DFT results

With MACE-MPA-0 (machine-learned potential), we obtain for Cl$_6$CsGe$_2$Tl (space group P4/mmm) an E$_f$ of -1.22 eV/atom.
With GGA-PBEsol, we obtain for fluorite-type PtSn2 (space group Fm-3m) an E$_f$ of -0.48 eV/atom.
With MACE-MPA-0 (machine-learned potential), we obtain for Ge$_3$Ti$_3$V$_2$ (space group P6$_3$/mcm) (uniaxial strain ∥ [0001]: +1.6%, transverse dimensions constant) an E$_{strained}$ − E$_{unstrained}$ of 3.738 meV per atom and a σ (uniaxial, tension positive) of 4.776 GPa.
Calculations on CrNbO$_4$ (chromium niobate) (space group Cmmm) (uniaxial strain ∥ [010]: +2.25%, transverse dimensions constant) with revPBE yield a net magnetization of 0.50 μ_B/atom.
Calculations on jadeite (NaAlSi2O6) (space group C2/c) (-1.5% biaxial strain in the (001) plane) with mBJ yield an average electron effective mass of 0.49 m₀.
With GGA-PBE, we obtain for zincblende gallium nitride (space group F$\bar{4}$3m) (uniaxial [001] strain of +1.6%) a lowest ω$_{opt}$(Γ) (< 0 if imaginary) of 507.2 cm-1.
With rigid-ion Morse (force field), we obtain for TiO2 (space group Fd-3m) (-1.5% biaxial strain in the (001) plane) an average volume per atom of 23.1 Å^3/atom. As measured, unstrained TiO2 (P42/mnm) has a volume of 10.41 Å³/atom (diffraction).
Calculations on Mg$_2$O$_3$Zn (space group C2/m) ((001) plane strained biaxially by -2%) with rigid-ion Morse (force field) yield an average volume per atom of 9.1 Å^3/atom.
Calculations on beta-AuCd with r²SCAN yield an average volume per atom of 18.9 Å^3/atom. In experiments on it, the volume is 18.30 Å³/atom (diffraction).
With GGA-PBEsol, we obtain for Sc3BiO6 (space group R-3) (R3 order with 12% unlike pairs) a theoretical energy band gap of 3.00 eV.
Calculations on a nanosheet of S$_6$Ti$_2$Zr with GGA-PBEsol yield an electron affinity of 5.69 eV.
Calculations on HfSe$_8$Ti$_2$Zr (space group Pmm2) with r²SCAN (remark: doubtful: it includes the strain energy of another functional's geometry) yield an E$_f$ of -1.22 eV/atom.
Calculations on Ba$_3$FeO$_9$V$_2$ (space group P6$_3$/mmc) with PBE+U yield a maximum site-projected spin moment of 3.740 μ_B.
Calculations on Cr$_3$LiO$_8$ (space group Pnnm) (uniaxial [001] strain of -1%) with PET-OMat-S (machine-learned potential) (remark: not the ground state) yield an E$_{strained}$ − E$_{unstrained}$ of 0.563 meV per atom and a σ (uniaxial, tension positive) of -1.440 GPa.
With rSCAN, we obtain for Ti4W3IrSi8 (space group Pm) (at 8 GPa) (remark: doubtful: it relaxed to a cell whose proportions differ from the given one's by over 8%) a density of states N(E) averaged over approximately E$_F$ ± 0.4 eV of 0.561 states/eV per atom.
Calculations on CaCu$_2$O$_2$ (space group I4$_1$/amd) (uniaxial [110] strain of -0.8%) with r²SCAN yield a unit-cell parameter a of 5.227 Å, a unit cell dimension c of 9.564 Å, a volumetric mass density of 5.062 g/cm3, an average nearest-neighbor distance ⟨d$_{NN}$⟩ of 1.934 Å, a shortest Ca–neighbor distance in the first coordination shell of 2.281 Å and a longest center-to-vertex distance in the Ca coordination polyhedron of 2.281 Å.